First-principles data

Within PBE, NiAs-type MoN (No. 194) (+0.75% uniaxial deformation along [0001]) is found to have a theoretical bandgap of 0.00 eV. In experiments on unstrained MoN (P63mc), the band gap is 0 eV (a metal, no gap). InGaZnO4 (No. 160) ((0001) biaxial strain, ε∥ = +1.5%, ε⊥ = 0) was studied in HSE03, where its theoretical bandgap equals 2.44 eV. In experiments on unstrained InGaZnO4 (R-3m), the band gap is 3.5 eV (single crystal). SrHfO3 (R3m) (at 20 GPa) was studied in RPBE, where its theoretical bandgap equals 3.95 eV. Experimentally, SrHfO3 (cubic perovskite, Pm-3m) at ambient pressure has a band gap of 6.1 eV. Within r2SCAN+rVV10, CdGeS2 (No. 140) is found to have a theoretical bandgap of 0.00 eV. Within r2SCAN, In4AsN3 (No. 8) is found to have a theoretical bandgap of 0.00 eV. Within PBE, PbCd5Se6 (P3m1) (+1.2% biaxial strain in the (0001) plane) is found to have a theoretical bandgap of 0.72 eV. Cu2HgSnSe4 (No. 121) (fixed Cu2HgSnS4 cell) was studied in WC, where its theoretical bandgap equals 0.00 eV. In the lab, unstrained Cu2HgSnSe4 (stannite, I-42m) shows a band gap of 0.17 eV (300 K, direct). Within r2SCAN, Pt2CoPdSi8 (R-3m) is found to have a theoretical bandgap of 0.00 eV.